compound & space group & system & lab value & theory & remark & result \\
\hline
perovskite CaMnO$_3$ & Pnma & - & formation enthalpy -1238 kJ/mol (powder) & DFT-LDA & not the ground state & energy of formation -2.77 eV per atom \\
tetragonal O$_2$Zr & - & (100) surface plane, 5.4 Å thick layer & O2Zr (tetragonal, P42/nmc): mean surface energy 0.9 J/m² (powder, nanostructure, surface enthalpy, nanocrystalline, area from XRD crystallite size, oxide melt solution calorimetry) & DFT (PBEsol) & doubtful: it includes the strain energy of another functional's geometry & surface energy 1.80 J/m² \\
orthorhombic GeNi & - & Fe substituting for Ni, 12.5% Fe-doped & - & DFT (PBEsol) & - & density of states within about 0.4 eV of the Fermi level 0.365 states/eV per atom \\
CsCl-type AgLi & Pm-3m & - & - & DFT (r2SCAN) & - & density of states within about 0.4 eV of the Fermi level 0.258 states/eV per atom \\
Hf & P6/mmm & (0001) surface plane, 16.2 Å thick layer & - & MS2 & - & density of states within about 0.2 eV of the Fermi level 0.703 states/eV per atom \\
PtPdSi2 & Pmc21 & (010) surface, 6.1 Å film & - & MACE-MPA-0 (machine-learned potential) & - & surface energy 1.70 J/m² \\
HfO$_8$Si$_2$Zr & I-4m2 & Bi substituting for Si (site 1 of 2), 1 out of 6 & - & DFT (PBEsol) & doubtful & substitution energy 8.91 eV \\
Fe$_2$Ni$_8$PdPt & Pm & - & - & DFT (PBE) & - & density of states within about 0.4 eV of the Fermi level 1.086 states/eV per atom; spin polarisation near the Fermi level -55.79 %; largest spin moment on one atom 2.951 μB \\
AsPtSr & P6$_3$/mmc & (11-20) surface plane, 4.3 Å thick layer & - & revPBE & - & work function 3.20 eV \\
Pd5CdAs & P4/mmm & Zn substituting for Pd (12-fold site), 10% Zn & - & DFT (PBEsol) & - & density of states within about 0.4 eV of the Fermi level 0.263 states/eV per atom \\
Ge$_4$SiSn & P3m1 & (11-20) surface plane, d$_{slab}$ = 8.2 Å, hydrogen termination & - & DFT (PBE) & - & ionization potential 4.59 eV \\
AuGaLi$_2$ & F-43m & neutral Au antisite on the Li site (next to 4 Ga and 4 Li), supercell size: 32 atoms, reference: pure elements & - & PET-OMAD-S (machine-learned potential) & - & defect formation energy 0.32 eV \\
Ag$_2$BiLi$_4$Pb & R3m & - & - & DFT (PBEsol) & - & lattice constant a 4.711 Å; lattice constant c 23.21 Å; density 7.366 g/cm³; mean distance to the nearest neighbour 2.862 Å; shortest distance between two atoms 2.842 Å \\
rock-salt HfC & Fm-3m & - & a = 4.65 Å (fcc) & DFT (PBEsol) & doubtful & lattice constant a 4.605 Å; mean distance to the nearest neighbour 2.303 Å \\
wurtzite AlN & - & neutral Al monovacancy, 36 atoms/cell & - & revTPSS & - & net spin moment of the cell 3 μB; largest spin moment on one atom 0.434 μB \\
PVO4 & I-4 & (100) surface, 5.2 Å film & - & DFT (PBE) & - & electron affinity 4.90 eV \\
theta-NTa & P-6m2 & (11-20) surface plane, 8.8 Å thick layer & NTa (phase not stated): work function 4.3 eV (film, approximate, gate metal) & rev-vdW-DF2 & - & work function 4.66 eV \\
CdClHO & P6$_3$mc & (11-20) surface plane, 7.3 Å thick layer & - & HSE06@PBE & - & electron affinity 3.79 eV \\
K$_6$MnO$_4$ & P6$_3$mc & In substituting for Mn, 1 out of 4 & - & DFT (PBEsol) & - & lattice constant a 8.619 Å; lattice constant c 6.529 Å; mean distance from the doped site to its 4 nearest neighbours 2.100 Å; change in volume per atom 3.096 % \\
monoclinic InSe & C2/m & sheet, 4 layers & - & r2SCAN+D3(BJ) & - & ionization potential 5.66 eV \\
Li2CN2 & I4/mmm & S substituting for N, 1 in 18 & - & DFT-LDA & doubtful: the moment doesn't fit the electron count, so bands are partly filled on this k-mesh & net spin moment of the cell 0.606 μB; largest spin moment on one atom 0.308 μB \\
AlGaInP$_3$ & Imm2 & (010) surface plane, 4.0 Å thick layer & - & DFT (r2SCAN) & - & surface energy 0.69 J/m² \\
CdTe$_2$Zn & P3m1 & (11-20) surface plane, 8.8 Å thick layer & - & PBE+D4 & - & ionization potential 5.38 eV \\
CHfNTi & R3m & (11-20) surface plane, 9.5 Å thick layer & - & r2SCAN+SOC & - & density of states within about 0.2 eV of the Fermi level 0.381 states/eV per atom \\
Ge$_2$SbScTe$_5$ & P3m1 & - & - & DFT-LDA & - & elastic constant C13 30.56 GPa; elastic constant C33 77.04 GPa; elastic constant C44 38.49 GPa \\
SnSiGe2 & R3m & - & - & PET-OMat-S (machine-learned potential) & - & volume 25.8 Å³ per atom \\
MgNiO$_2$ & R-3m & neutral Mg monovacancy, 28 atoms/cell & - & PBE0 & - & calculated widest gap near the Fermi level 3.405 eV; calculated gap between filled and empty levels 0.887 eV; net spin moment of the cell 12 μB; largest spin moment on one atom 1.702 μB \\
matlockite PbFCl & P4/nmm & (100) surface, 6.0 Å film & bulk PbFCl (P4/nmm): band gap 5.2 eV (single crystal, reflection spectroscopy) & HSE06@PBE & - & calculated smallest direct gap 4.439 eV \\
CdGeN$_2$ & P3m1 & (11-20) surface plane, 6.6 Å thick layer & - & DFT (PBEsol) & - & electron affinity 4.95 eV \\
Ge$_2$Pd$_3$SiW$_3$ & P-6 & - & - & DFT (r2SCAN) & doubtful: it includes the strain energy of another functional's geometry & energy of formation 0.04 eV per atom \\
GeMg$_2$P$_6$Si$_2$Zn & Cm & - & - & SevenNet-l3i5 (machine-learned potential) & - & transverse speed of sound in a polycrystal 2.555 km/s; elastic Debye temperature 307.7 K \\
CoFe$_2$Pd & Cmcm & (001) surface plane, 4.0 Å thick layer & - & DFT (PBEsol) & - & net moment 2.04 μB per atom \\